TlTi$_2$C MAX phase(10-10) by PBEsol -> work function 4.04 eV
GaCo$_5$Fe$_2$ in Pbam by r²SCAN -> density 8.64 g/cm³, energy above competing phases 111 meV/atom, cohesive energy 4.55 eV/atom, states at Fermi level 0.61 per eV per atom
V$_3$GaO$_9$ in C2/c by HSE06 -> complexity factor of the electrons in HSE06 1.5, electron mass in HSE06, in the lightest direction 2.81 mₑ, electron mass in HSE06, in the heaviest direction 5.41 mₑ, least vertical distance from the electrons' band to the next, near its edge, in HSE06 0.09 eV, assured complexity factor of the electrons in HSE06 1.5, assured density-of-states mass of the electrons in HSE06 5.28 mₑ
Sc$_5$SiTe$_5$(010) in C2/m by r²SCAN -> surface energy 0.39 J/m2
GaLa$_3$Se$_2$ in Fddd by r2SCAN+rVV10 -> volume 29.3 Å³/atom
orthorhombic LaGaO3 in Pnma by HSE06 -> energy of formation -2.80 eV/atom
Ba2TiO4 in I4/mmm by r2SCAN+rVV10 -> net moment 0.00 μB/atom
InGd$_3$Si(130) in Cmmm by r²SCAN -> work function 3.03 eV
ferroelectric orthorhombic ZrO$_2$, neutral O monovacancy by r²SCAN -> change of the net moment by a vacancy 0.00 μB
Al$_3$ScN$_4$ in Amm2 by G0W0 from r2SCAN -> calculated band gap by G0W0 4.57 eV
GaCo$_4$Fe$_3$ in Im-3m by r²SCAN -> energy of formation -0.22 eV/atom
cubic AlLaO$_3$ by HSE06 -> calculated band gap 4.88 eV; vs expt.: AlLaO3 (amorphous): band gap = 5.6 eV
Sn$_2$Cd$_2$AsP$_3$ in C2 by r²SCAN -> electronic permittivity by r2SCAN 11.35
PbGeTeO$_6$ in P312 by r2SCAN+rVV10 -> calculated band gap 2.65 eV
Nb3Si2 in P4/mbm by r²SCAN -> density 7.00 g/cm³, energy above competing phases 16 meV/atom, cohesive energy 6.42 eV/atom, states at Fermi level 0.66 per eV per atom
Al$_2$PuGe in P4/mmm by r²SCAN -> energy of formation -0.43 eV/atom
GaInCu$_2$Te$_4$ in I-4 by HSE06 -> calculated band gap 1.16 eV; vs expt.: GaInCu2Te4 (alloy, I-42d): band gap = 1.27 eV (film, optical absorption)
SnPd$_6$Sb in P4/mmm, interstitial F by r²SCAN -> binding energy of one added F atom 0.34 eV, volume that one added F atom takes up 21.7 Å³, change of the cell's net moment with one F atom added 0.00 μB
AsTe$_7$S$_{16}$ in R-3m by HSE06+D3 -> density 4.49 g/cm³, energy above competing phases 165 meV/atom
Sc5Co in C2/m by r²SCAN -> density 3.52 g/cm³, energy above competing phases 35 meV/atom, cohesive energy 4.21 eV/atom, states at Fermi level 0.65 per eV per atom
SnGe$_4$Te$_4$S in R3m by HSE06 -> calculated least direct gap 0.74 eV, calculated band gap with spin-orbit coupling 0.69 eV
BiZr in Cmcm by r2SCAN+rVV10 -> density 9.96 g/cm³, energy above competing phases -50 meV/atom, cohesive energy 4.77 eV/atom, states at Fermi level 0.60 per eV per atom
Sn$_3$NiHf$_5$(11-20) in P6$_3$/mcm, spin-paired calculation by r²SCAN -> work function 4.19 eV
Hf2FeSi2 in C2/m by r2SCAN+rVV10 -> bulk modulus 157 GPa
ilmenite-type SnMgO$_3$(10-17) by r²SCAN -> surface energy 1.22 J/m2
K$_3$As$_2$Te$_4$(10-1) in C2/c by r²SCAN -> surface energy 0.17 J/m2
Ge$_2$N$_3$H in Cmc2$_1$ by HSE06 with spin-orbit coupling where it matters, over all directions -> mean electron mass 0.32 m_e
Rh$_3$CaSi$_2$ in P6/mmm, neutral Rh monovacancy, Rh-rich limit by r²SCAN -> defect formation energy 2.06 eV
FeCoB2 in Pmc21 by r²SCAN -> energy of the cheapest swap of two unlike atoms -0.05 eV
Cd$_7$CaRb$_{24}$I$_{40}$ in I-4m2 by HSEsol -> calculated band gap 3.60 eV
Co$_{24}$Fe$_7$Nb in Pm-3m by r²SCAN -> net moment 1.90 μB/atom
Zn$_5$NiZr in P4/mmm by r²SCAN -> density 7.28 g/cm³, energy above competing phases 40 meV/atom, cohesive energy 2.77 eV/atom, states at Fermi level 0.37 per eV per atom